{"compound": "La2NiFeO6", "space_group": "Pmma", "method": "r²SCAN+U", "ΔEf [eV atom⁻¹]": -2.65}
{"compound": "ThHgCs2I6", "space_group": "Fm-3m", "method": "HSEsol", "calculated direct band gap [eV]": 2.58, "volumetric mass density [g/cm^3]": 4.41, "energy relative to competing phases [meV per atom]": 115}
{"compound": "UScO4", "space_group": "Ibam", "method": "r²SCAN", "remark": "the magnetic order is undecided", "maximum local magnetic moment [μB]": 0.88, "Js [T]": 0.16, "energy by which FM order is favored over the best competing order [meV per magnetic atom]": 0.0}
{"compound": "WOCl3", "space_group": "C2", "method": "r²SCAN+U+rVV10", "maximum local magnetic moment [μB]": 0.40, "Js [T]": 0.00, "energy by which FM order is favored over the best competing order [meV per magnetic atom]": -3}
{"compound": "Si3As2P", "space_group": "Amm2", "method": "r²SCAN", "volumetric mass density [g/cm^3]": 2.92, "cohesive energy per atom [eV atom⁻¹]": 3.97}
{"compound": "cubic CrSr2SbO6", "method": "r²SCAN+rVV10", "net spin moment [Bohr magnetons per atom]": 0.00}
{"compound": "TiHfLiO4", "space_group": "Imma", "system": "non-spin-polarized", "method": "r²SCAN", "calculated band gap Eg [eV]": 0.00}
{"compound": "Re2MnB2", "space_group": "P4/mbm", "method": "GGA-PBE", "maximum local magnetic moment [μB]": 1.50, "Js [T]": 0.00, "absolute DOS spin polarization at EF [%]": 0.0, "energy by which FM order is favored over the best competing order [meV per magnetic atom]": -31}
{"compound": "CoSiSb", "space_group": "Pmn21", "method": "r²SCAN", "remark": "the magnetic order is undecided", "maximum local magnetic moment [μB]": 0.47, "Js [T]": 0.08, "absolute DOS spin polarization at EF [%]": 1, "energy by which FM order is favored over the best competing order [meV per magnetic atom]": 0.0}
{"compound": "Rh15Sm2", "space_group": "R-3m", "method": "GGA-PBE", "ΔEf [eV atom⁻¹]": -0.18}
{"compound": "D03 AlV3", "method": "r²SCAN", "bulk modulus of elasticity [GPa]": 148, "G [GPa]": 80, "elastic modulus (E) [GPa]": 204}
{"compound": "TaCuNa2Se4", "space_group": "I-42m", "method": "the learned potential PET-MAD, at its own relaxed structure and not DFT's", "MLIP-relaxed volume [Å³/atom]": 23.24, "MLIP formation energy (MLIP-relaxed structures) [eV atom⁻¹]": -0.924, "energy relative to competing phases from a machine-learning potential at its own optimized geometries [meV per atom]": 34}
{"compound": "Pt3Tl2S4", "space_group": "C2/m", "method": "r²SCAN+rVV10", "net spin moment [Bohr magnetons per atom]": 0.00}
{"compound": "RbNaNi2F6", "space_group": "R32", "method": "r²SCAN+rVV10", "ΔEf [eV atom⁻¹]": -2.59}
{"compound": "MoCaBa2O6", "space_group": "I4/m", "method": "GGA-PBEsol", "net spin moment [Bohr magnetons per atom]": 0.00}
{"compound": "AlCa2SbO6", "space_group": "P21/c", "method": "r²SCAN", "V/N [Å³/atom]": 11.0}
{"compound": "CsCaBi", "space_group": "P4/nmm", "method": "HSEsol", "calculated band gap Eg [eV]": 1.63}
{"compound": "HgTl2Sb2Te5", "space_group": "R3m", "method": "HSE", "calculated direct band gap [eV]": 0.82}
{"compound": "cesium oxide", "space_group": "Pnma", "method": "HSE", "calculated direct band gap [eV]": 2.60, "observed": "Cs2O (R-3m): smallest direct gap = 2.2 eV (powder, 4.2 K, optical absorption)"}
{"compound": "NiRb2Br6", "space_group": "P21/m", "method": "r²SCAN+rVV10", "ΔEf [eV atom⁻¹]": -1.12}
{"compound": "CoCuLu2O6", "space_group": "P21/c", "method": "r²SCAN", "ΔEf [eV atom⁻¹]": -2.43}
{"compound": "FeWB", "space_group": "P-62m", "system": "non-spin-polarized", "method": "GGA-PBE", "volumetric mass density [g/cm^3]": 13.37, "cohesive energy per atom [eV atom⁻¹]": 6.88, "electronic density of states at the Fermi level N(EF) [per eV per atom]": 0.80}
{"compound": "GaMgSbTe", "space_group": "R3m", "method": "r²SCAN+rVV10", "volumetric mass density [g/cm^3]": 4.60, "energy relative to competing phases [meV per atom]": 84, "cohesive energy per atom [eV atom⁻¹]": 3.07}
{"compound": "WLu2O6", "space_group": "C2/c", "method": "HSE", "calculated direct band gap [eV]": 3.80, "volumetric mass density [g/cm^3]": 9.36, "energy relative to competing phases [meV per atom]": 30}